DFT results

When the strontium uranate (11-20) surface in R-3m, No. 166 (thickness t = 7.8 Å) is calculated with DFT (r2SCAN), the surface energy per unit area is 0.9 J/m². When Zn0.75Mg0.25S (alloy, P63mc) is measured, the band gap is 3.95 eV (film, 300 K, optical transmission). We ran vdW-DF3-opt2 on MgZn3S4 in Cm and found that its theoretical largest spacing between adjacent energy levels near the Fermi level is 2.188 eV and its theoretical energy gap between occupied and unoccupied states is 2.188 eV. When the (100) surface of Al3PAsSb in C2221 (8.7 Å film) is calculated with DFT (r2SCAN), the vacuum work function is 4.8 eV. We ran HISS on Sc2CuGa2 intermetallic in P4/mbm, No. 127 and found that its density of states N(E) averaged over approximately E_F ± 0.4 eV is 0.462 states/eV per atom. We ran hybrid DFT (HSE06) on the (100) face of SrPtGa3 intermetallic in Cmcm, No. 63 (thickness t = 12.6 Å) and found that its vacuum work function is 3.9 eV. We ran hybrid DFT (HSE06) on a (10-10) film of AuPd2InSn2 (about 12 Å thick (on the ordered crystal's own axes), with Bi for the outermost Sn) and found that its density of states N(E) averaged over approximately E_F ± 0.2 eV is 0.259 states/eV per atom. When Ti6MoWFe4 intermetallic in I4/mmm, No. 139 is calculated with MACE-MPA-0 (machine-learned potential), the E_form is -0.2 eV/atom. We ran hybrid DFT (HSE06) on the MnK2Cl4Br2 (101) surface in I4/mmm, No. 139 (thickness t = 11.3 Å) and found that its average nearest-neighbor distance is 2.544 angstrom, its slab thickness between the outermost nuclei is 9.164 angstrom and its shortest nearest-neighbor distance is 2.269 angstrom. We ran hybrid DFT (HSE06) on a (10-10) slab of MgLaCu2 intermetallic (about 8 Å thick, with cobalt in place of the outermost copper) and found that its density of states N(E) averaged over approximately E_F ± 0.2 eV is 0.462 states/eV per atom, its spin polarization around the Fermi energy is -2.74 % and its maximum spin magnetic moment on a single atom is 1.745 μB. When GaAlCu2SeTe3 in Cm, No. 8 is calculated with PBEsol+D3(BJ) (remark: doubtful: it includes the strain energy of another functional's geometry), the energy of mixing ΔE_mix (reference states: Cu2Ga2SeTe3 and Cu2Al2SeTe3, both in space group Cm) is -1.554 meV/atom. When a substitutional iodine impurity at the tellurium site in sodium gallium telluride NaGaTe2 in I-42d, No. 122 (1-in-16 replacement) is calculated with DFT-PBEsol (remark: doubtful: the moment doesn't fit the electron count, so bands are partly filled on this k-mesh), the cell spin magnetic moment is 0.749 μB and the maximum spin magnetic moment on a single atom is 0.095 μB. We ran DFT-PBEsol on the (11-20) face of FeCoPt intermetallic in P-6m2, No. 187 (thickness t = 4.1 Å) and found that its surface energy per unit area is 2.2 J/m². When the (10-10) face of ScPt3Al2 intermetallic in P63/mmc, No. 194 (thickness t = 3.7 Å) is calculated with hybrid DFT (HSE06), the density of states N(E) averaged over approximately E_F ± 0.2 eV is 0.477 states/eV per atom. When Pb4CdS3Te2 in C2/m is calculated with SevenNet-0 (machine-learned potential), the atomic volume is 29 Å^3/atom. When the (110) face of magnesium silver phosphide MgAgP in F-43m, No. 216 (thickness t = 4.3 Å) is calculated with DFT-PBEsol, the theoretical energy gap is 0.3 eV. When a neutral cobalt vacancy in calcium cobalt nickel phosphide Ca2CoNi3P4 in P-4m2, No. 115 (40-atom host supercell) is calculated with PBEsol+DMFT, the largest persistent d-electron local moment in the paramagnet is 0.446 μB and the largest instantaneous d-shell magnetic moment is 1.460 μB.